CdZn3Te4 (P3m1) by PBEsol (remark: without LO-TO splitting) → top zone-centre optical mode 193 1/cm
Ba2SeS (P4/mmm) by PBEsol (remark: without LO-TO splitting) → top zone-centre optical mode 147 1/cm
Cs2Zn2Sb2SeS5 (Cm) by PET-MAD-S 1.6 (machine-learned potential) (remark: without LO-TO splitting) → top zone-centre optical mode 319 1/cm
rock-salt CuO, pressurized to 16 GPa by PET-MAD-S 1.6 (machine-learned potential) (remark: without LO-TO splitting) → top zone-centre optical mode 438 1/cm; vs lab value: CuO (monoclinic (tenorite), C2/c) at ambient pressure: highest zone-centre phonon 625 cm⁻¹ (powder, 300 K, Raman spectroscopy)
wurtzite GaP (P63mc) by GFN1-xTB (tight binding) (remark: without LO-TO splitting) → top zone-centre optical mode 314 1/cm; vs lab value: GaP (F-43m): highest zone-centre phonon 366 cm⁻¹ (300 K, infrared reflectivity)
TiW (Cmmm), uniaxial [010] strain of +1.5% by PET-MAD-S 1.6 (machine-learned potential) (remark: without LO-TO splitting) → top zone-centre optical mode 227 1/cm
As2Sb2SeTe5 (R3m) by SevenNet-0+D3(BJ) (machine-learned potential) (remark: without LO-TO splitting) → top zone-centre optical mode 189 1/cm
hexagonal diamond Si by GFN1-xTB (tight binding) (remark: without LO-TO splitting) → top zone-centre optical mode 439 1/cm; vs lab value: highest zone-centre phonon 516 cm⁻¹ (4-layer polytype, powder, Raman at room temperature)